Computed values

| Crystal | Space group | System | Theory | Result | experimental value |
|---|---|---|---|---|---|
| BaCdAsF | P4/nmm, #129 | - | HSE06+D3 | calculated minimum vertical gap between the valence and conduction bands 1.65 eV; calculated band gap including spin-orbit coupling 1.54 eV; calculated density 6.41 g/cc; signed distance to the hull of all other phases (positive above) -23 meV per atom | - |
| calcium molybdate | C2/m, #12 | - | HSE | calculated minimum vertical gap between the valence and conduction bands 5.67 eV; calculated band gap including spin-orbit coupling 5.67 eV; calculated density 3.28 g/cc; signed distance to the hull of all other phases (positive above) 25 meV per atom | CaMoO4 (I41/a): band gap = 4.76 eV (single crystal, optical absorption edge), band gap = 3.87 eV (powder, optical band gap); CaMoO4 (scheelite, I41/a): density = 4.28 g/cm³ |
| AgHg₂BSe₄ | I4̄, #82 | - | HSE | calculated minimum vertical gap between the valence and conduction bands 0.67 eV | - |
| CaAu₂O₄ | I4₁/a, #88 | - | r²SCAN | calculated minimum vertical gap between the valence and conduction bands 2.05 eV | - |
| pyrochlore lutetium pyrogermanate | - | - | HSE | calculated minimum vertical gap between the valence and conduction bands 5.50 eV; calculated density 8.53 g/cc; signed distance to the hull of all other phases (positive above) 6 meV per atom | - |
| AlGeO₃ | P3̄1m, #162 | - | HSE | calculated minimum vertical gap between the valence and conduction bands 5.04 eV; calculated band gap including spin-orbit coupling 5.04 eV | - |
| Ti₂Sn₃O₁₀ | Cmm2, #35 | - | HSE | calculated minimum vertical gap between the valence and conduction bands 3.65 eV; calculated band gap including spin-orbit coupling 3.65 eV; calculated density 5.98 g/cc; signed distance to the hull of all other phases (positive above) 39 meV per atom | - |
| SrMgP2O7 | P21/c | - | HSE | calculated minimum vertical gap between the valence and conduction bands 7.39 eV | - |
| ThNbN₃ | Cmcm, #63 | - | HSE | calculated minimum vertical gap between the valence and conduction bands 1.96 eV; calculated band gap including spin-orbit coupling 1.97 eV | - |
| ZnGa₂GeN₄ | I4̄2m, #121 | - | HSE | calculated minimum vertical gap between the valence and conduction bands 3.00 eV; calculated band gap including spin-orbit coupling 3.00 eV; calculated density 6.10 g/cc; signed distance to the hull of all other phases (positive above) 9 meV per atom | ZnGa2GeN4 (alloy, P63mc): band gap = 3.02 eV |
| Aurivillius-phase strontium bismuth tantalate | Cmc2₁, #36 | - | r²SCAN | calculated minimum vertical gap between the valence and conduction bands 2.95 eV | band gap = 3.94 eV (photoconductivity) |
| Nb2P4O15 | P21 | - | HSE | calculated minimum vertical gap between the valence and conduction bands 5.34 eV | - |
| PbZrS₃ | Pnma, #62 | - | HSE06+D3 | calculated minimum vertical gap between the valence and conduction bands 1.69 eV; calculated band gap including spin-orbit coupling 1.65 eV; calculated density 5.83 g/cc; signed distance to the hull of all other phases (positive above) -24 meV per atom | - |
| cadmium sulfide | P6₃mc, #186 | - | HSE | calculated minimum vertical gap between the valence and conduction bands 2.16 eV | CdS (sphalerite, F-43m): band gap = 2.4 eV |
| CaLaAlO₄ | I4mm, #107 | - | HSE | calculated minimum vertical gap between the valence and conduction bands 4.97 eV; calculated band gap including spin-orbit coupling 4.58 eV; calculated density 5.33 g/cc; signed distance to the hull of all other phases (positive above) 25 meV per atom | - |
| YInSe₃ | R3m, #160 | - | r²SCAN+rVV10 | calculated minimum vertical gap between the valence and conduction bands 1.04 eV | - |
| BaSb2O6 | P-31m | - | HSE | calculated minimum vertical gap between the valence and conduction bands 5.01 eV; calculated band gap including spin-orbit coupling 4.93 eV; calculated density 5.58 g/cc; signed distance to the hull of all other phases (positive above) -181 meV per atom | - |
| Rh₇ReSe₃₆Cl₂₄ | P1, #1 | - | HSE | calculated minimum vertical gap between the valence and conduction bands 1.20 eV | - |
| stibnite antimony trisulfide | Pnma, #62 | - | HSE | calculated minimum vertical gap between the valence and conduction bands 1.95 eV | smallest direct gap = 1.72 eV (single crystal, direct, optical absorption) |
| AgSbTeO2F6 | P21/c | - | HSE | calculated minimum vertical gap between the valence and conduction bands 3.91 eV | - |
| Zn₅TeSe₄ | I4̄m2, #119 | - | HSE | calculated minimum vertical gap between the valence and conduction bands 2.07 eV; calculated band gap including spin-orbit coupling 1.84 eV | - |
| Ba₂YInSe₅ | Cmc2₁, #36 | - | HSE | calculated minimum vertical gap between the valence and conduction bands 2.04 eV | band gap = 2.31 eV (powder, diffuse reflectance) |
| BiSn₁₆(BF₄)₇F₂₈ | Cm, #8 | treated as non-magnetic | r²SCAN+rVV10 | calculated minimum vertical gap between the valence and conduction bands 4.41 eV | - |
| Lu4(Te4O10)(SO4)4 | P-1 | - | r²SCAN | calculated minimum vertical gap between the valence and conduction bands 4.27 eV | - |